At the DFT-HSE06 level, AuCuIn2Te4 (I-4) shows a theoretical E_gap of 0.58 eV.
According to HSE12s, Ca2La4CoNi3 (Cm) (-2% biaxial strain in the (001) plane) has a theoretical E_gap of 0.00 eV.
At the DFT-PBEsol level, AgBSe2 (I-42d) shows a theoretical E_gap of 1.63 eV.
At the DFT-HSE06 level, VRh2Ir (Ama2) shows a theoretical E_gap of 0.00 eV.
According to DFT (LDA), CaYZn2Ge2 (P-3m1) (on the lattice of CaYCu2Ge2) has a theoretical E_gap of 0.00 eV.
According to PBE0, RbLi2SbBr6 (R-3) has a theoretical E_gap of 4.38 eV.
At the DFT-HSE06 level, ScMgAu2 (P4/mmm) shows a theoretical E_gap of 0.00 eV.
At the r²SCAN+rVV10 level, TlInSeCl6 (I-4) (-2.4% uniaxial strain along [001], other dimensions held) shows a theoretical E_gap of 2.17 eV.
According to HISS+SOC, Ti3C2Ge (P6_3/mmc) (+0.8% biaxial strain in the (0001) plane) has a theoretical E_gap of 0.00 eV. In experiments on unstrained Ti3C2Ge (MAX phase, P63/mmc), the band gap is 0 eV (a metal, no gap).
At the DFT-HSE06 level, Ca2Ru (Fm-3m) shows a theoretical E_gap of 0.00 eV.
According to optB88-vdW, AlN (F-43m) (-2% uniaxial strain along [110]) has a theoretical E_gap of 3.41 eV. Experimentally, unstrained AlN (zinc blende, F-43m) has a band gap of 5.34 eV (indirect).
According to GW (G₀W₀@r²SCAN), sodium tetraselenophosphate (Na3PSe4) (Pmn2_1) has a theoretical E_gap of 3.84 eV.
According to HSE03, Sn2SSe (I41/amd) (at 2 GPa) has a theoretical E_gap of 0.00 eV.
At the HSE06+D3(BJ) level, Au2P2TeSe3 (P1) shows a theoretical E_gap of 0.00 eV.
According to DFT-PBEsol, BaCaIr2Ge6 (Amm2) has a theoretical E_gap of 0.00 eV.
According to SCAN0, GaAlAsSb (Pmc2_1) (+1% biaxial strain in the (100) plane, other dimensions held) has a theoretical E_gap of 1.58 eV.
At the PBE0 level, AlBP2 (R3m) shows a theoretical E_gap of 2.01 eV.
According to DFT (LDA), Ba2AgAu4Bi3 (P-4m2) has a theoretical E_gap of 0.00 eV.
According to DFT-HSE06, VIrGa (P-62m) has a theoretical E_gap of 0.00 eV.
According to DFT-HSE06, HgZn3Te4 (P-43m) has a theoretical E_gap of 1.49 eV.
According to WC, Sn6STe5 (P-3m1) (at 1 GPa) has a theoretical E_gap of 0.00 eV.
At the HSE12 level, InCu3O2 (P2) shows a theoretical E_gap of 0.17 eV.
At the DFT-PBEsol level, vanadium diselenide (VSe2) (P6_3mc) (on the lattice of VS2) shows a theoretical E_gap of 0.00 eV.
At the DFT-HSE06 level, Mo2IrRh (Cmmm) shows a theoretical E_gap of 0.00 eV.
According to DFT-HSE06, Zr4PtZn (Cmmm) has a theoretical E_gap of 0.00 eV.
At the HSE06+D3(BJ) level, Zr2SnS3Se3 (P3m1) shows a theoretical E_gap of 0.87 eV.
At the DFT-PBEsol level, titania (TiO2) (Pna2_1) shows a theoretical E_gap of 3.33 eV. As measured, TiO2 (phase not stated) has a band gap of 2.9 eV.
According to DFT-HSE06, La2Mn2O3S2 (I4/mmm) has a theoretical E_gap of 2.60 eV.
According to DFT-HSE06, Zr3SiO8 (I-42m) has a theoretical E_gap of 5.66 eV.
According to DFT-HSE06, MgCdPbZnSe4 (I-4) (+1% uniaxial strain along [110]) has a theoretical E_gap of 1.93 eV.
According to DFT-HSE06, AgLi2LaP2 (P-3m1) has a theoretical E_gap of 0.81 eV.
At the DFT-HSE06 level, zircon-type lutetium orthovanadate (I4_1/amd) (+0.8% biaxial strain in the (001) plane) shows a theoretical E_gap of 4.60 eV. Measurements on unstrained LuVO4 (I41/amd) find a band gap of 3.87 eV (luminescence excitation spectra).